HSE06 predicts that elpasolite Rb$_2$KInF$_6$ has a theoretical smallest valence-to-conduction band separation at the same k-point of 7.78 eV.
In the lab, PtIn2 (Fm-3m) shows a density of 10.94 g/cm³ (damiaoite, given as specific gravity). r²SCAN predicts that PtIn$_2$ in Fm$\bar{3}$m has a crystal density of 10.74 g/cm^3, an energy above the lowest-energy combination of other phases of -55 meV per atom and a DOS at the Fermi level of 0.37 per eV per atom.
HSE06 gives potassium hafnium fluoride in P$\bar{3}$m1 a net magnetization of 0.00 Bohr magnetons per atom.
r²SCAN predicts that K$_2$Ba$_4$W$_2$O$_{11}$ in P1 has a shear modulus of 24.5 GPa and an E of 64.8 GPa.
r2SCAN+rVV10 predicts that Ba2AuSb in Fm-3m has an electron band mass of 0.20 m₀.
r2SCAN+U gives SnVO(PO$_4$) in P$\bar{1}$ (remark: the magnetic order is undecided) a max. atomic moment of 1.53 μB, a saturation magnetization of 0.00 T and a min(E$_{non}$-FM) − E$_{FM}$ of 0.0 meV per magnetic atom.
r2SCAN+U gives Mn$_2$B$_6$O$_{11}$ in P4bm a theoretical smallest valence-to-conduction band separation at the same k-point of 5.12 eV.
r²SCAN predicts that LiPdCuAu in P4/nmm has a crystal density of 11.30 g/cm^3, an energy above the lowest-energy combination of other phases of 42 meV per atom, an E$_{coh}$ of 3.54 eV/atom and a DOS at the Fermi level of 0.24 per eV per atom.
r2SCAN+U predicts that KNaCo$_2$O$_4$ in I$\bar{4}$ has a theoretical E$_g$ of 1.20 eV.
r2SCAN+U gives Pb$_3$W$_2$Tc$_2$O$_{13}$ in Fmm2 a ΔH$_f$ of -1.77 eV/atom.
In the lab, TiFeSi (ordered Fe2P-type superstructure, orthorhombic, Ima2) shows a density of 5.57 g/cm³ (directly measured density). r²SCAN gives TiFeSi in Ima2 (spin-restricted) a crystal density of 5.76 g/cm^3, an E$_{coh}$ of 5.25 eV/atom and a DOS at the Fermi level of 0.373 per eV per atom.
In experiments on SnO2 (tetragonal, P42/mnm), the formation enthalpy is -580.7 kJ/mol, or -2.006 eV/atom (298 K). HSE06 predicts that SnO2 in C2/m has a ΔH$_f$ of -1.53 eV/atom.
Experiment gives TeO2 (P41212) an electronic permittivity of 5.38 (alpha, tetragonal paratellurite, single crystal, along c, 300 K, FT-IR reflectance). r²SCAN predicts that α-TeO2 in P41212 has a r2SCAN high-frequency relative permittivity of 5.01.
rev-vdW-DF2 predicts that K2PtSe2 in Immm has a net magnetization of 0.00 Bohr magnetons per atom.
As measured, CeAgGe (P63mc) has a volume of 22.98 Å³/atom (diffraction). r²SCAN predicts that CeAgGe in P63mc has a volume of 23.1 Å^3/atom.
r2SCAN+D4 gives Si$_5$N$_2$S$_2$Cl$_{10}$ in P1 a crystal density of 1.95 g/cm^3 and an energy above the lowest-energy combination of other phases of 58 meV per atom.
HSE06 gives CaMg(PO$_4$)F in C2/c a theoretical E$_g$ of 7.72 eV.
r2SCAN+rVV10 predicts that CuFeI$_4$ in I$\bar{4}$2m has a ΔH$_f$ of -0.29 eV/atom.
PBE predicts that Nb$_2$Mn$_3$Ir$_5$ in P4/m has a net magnetization of 0.00 Bohr magnetons per atom.
r2SCAN+U predicts that Li$_2$V(PO$_4$)F$_2$ in Pc (element: Li) has an average Li binding energy of 4.22 eV/atom, a V$_{avg}$ for 100% Li extraction of 4.22 V, a volume expansion on Li insertion, relative to the empty host of 4.2 %, an energy above the convex hull of competing phases for the host emptied of all lithium of 86 meV per atom and an energy per unit mass of cathode active material vs. Li of 1144 Wh/kg.
As measured, Er2O2Se (P-3m1) has a volume of 16.79 Å³/atom (diffraction). PBE predicts that erbium oxyselenide in P$\bar{3}$m1 has a volume of 17.0 Å^3/atom.
r2SCAN+rVV10 gives La3O4Br in Cmcm a net magnetization of 0.00 Bohr magnetons per atom.
r²SCAN predicts that Ba2ThSb4 in C2/m has a net magnetization of 0.00 Bohr magnetons per atom.
r²SCAN predicts that KZnN in P$\bar{6}$m2 has a net magnetization of 0.00 Bohr magnetons per atom.
r2SCAN+rVV10 gives Cs$_2$RbAs in P6$_3$/mmc a net magnetization of 0.00 Bohr magnetons per atom.
r²SCAN predicts that TaNF in P21/c has a ΔH$_f$ of -1.97 eV/atom.
r²SCAN predicts that Ba$_3$CuIrO$_6$ in C2/c has a net magnetization of 0.00 Bohr magnetons per atom.
r2SCAN+U gives FeAs2O7 in C2 a crystal density of 4.31 g/cm^3, an energy above the lowest-energy combination of other phases of 117 meV per atom and a DOS at the Fermi level of 0.18 per eV per atom.
r2SCAN+rVV10 fit to orders gives CsCrTe in P4/nmm a magnon bandwidth from energy mapping of 106 meV, a Weiss temperature θ from a fit to spin-configuration energies of -1096 K and a magnon velocity v$_m$ by energy-mapping analysis of 37.5 km s⁻¹.
HSE06 gives Rb$_3$LaI$_6$ in R3 a theoretical E$_g$ of 4.79 eV.
r²SCAN predicts that YPtSi in P-6m2 has a volume of 20.0 Å^3/atom.
r2SCAN+rVV10 gives K$_2$Ge$_2$TeO$_8$ in C2/m a bulk modulus of 85 GPa.